Simulation summary

PET-MAD-S 1.6 (machine-learned potential) run on hexagonal close-packed zinc, +1.5% (11-20) biaxial strain (remark: doubtful: it relaxed to a cell whose proportions differ from the given one's by over 8%) finished: total energy per atom referenced to zero strain = 3.004 meV per atom, mean in-plane stress (negative in compression) = 2.080 GPa
DFT (PBEsol) run on InAlO3 (R3m), +1.2% biaxial strain in the (0001) plane finished: Hill shear modulus = 85.87 GPa, Hill-averaged Young's modulus = 223.2 GPa, single-crystal elastic constant C11 = 283.4 GPa, single-crystal elastic constant C12 = 141.1 GPa, single-crystal elastic constant C13 = 129.1 GPa
PET-OMAD-S (machine-learned potential) run on WSi3C4 (P3m1, no. 156) finished: single-crystal elastic constant C44 = 70.81 GPa, ν_VRH = 0.291, v_L (polycrystal) = 7.785 km/s, polycrystalline transverse sound velocity = 4.225 km/s, elastic Debye temperature θ_D = 632.3 K
LAK run on rock-salt MgS (Fm-3m) finished: volume per atom = 18 A^3/atom; vs expt.: volume 17.61 Å³/atom (diffraction)
DFT (PBEsol) run on NaCl-type barium sulfide finished: ρ = 4.409 g/cm^3, average nearest-neighbor distance ⟨d_NN⟩ = 3.171 Å, unit cell dimension a = 6.343 Å, average distance from the Ba site to its 6 nearest neighbors = 3.171 Å; vs expt.: density 4.36 g/cm³, a = 6.37 Å (face-centered cubic)
PET-OMAD-S (machine-learned potential) run on MgCd3Ag4 (Im-3m) finished: ΔH_f = -0.1 eV/atom
HSE06 hybrid DFT run on BN (F-43m) finished: calculated energy gap = 5.8 eV; vs expt.: band gap 6.0 eV (cubic)
r2SCAN meta-GGA run on TaW2CN2 (P-6m2), on the lattice of TaNb2CN2 finished: calculated energy gap = 0.0 eV
PET-MAD-S 1.6+D3(BJ) (machine-learned potential) run on β-silicon carbide, pressure: 5 GPa finished: volume per atom = 10 A^3/atom; vs expt.: SiC (F-43m) at ambient pressure: volume 10.35 Å³/atom (diffraction)
DFT (PBEsol) run on NaMgAs (P4/nmm, no. 129), -2% (001) biaxial strain finished: average electron effective mass = 0.11 m0
DFT (PBEsol) run on magnesium oxide, +1.6% uniaxial deformation along [001], cell otherwise fixed finished: average electron effective mass = 0.34 m0
DFT (PBEsol) run on zinc selenide, pressure: 0.5 GPa finished: ν_VRH = 0.316, v_L (polycrystal) = 4.435 km/s, polycrystalline transverse sound velocity = 2.303 km/s, elastic Debye temperature θ_D = 273.2 K; vs expt.: ZnSe (F-43m) at ambient pressure: longitudinal speed of sound 4.58 km/s, transverse speed of sound 2.46 km/s, Debye temperature 276 K (calorimetric, T→0 limit from published cryogenic heat capacities); ZnSe (sphalerite, F-43m) at ambient pressure: Poisson's ratio 0.28 (CVD material)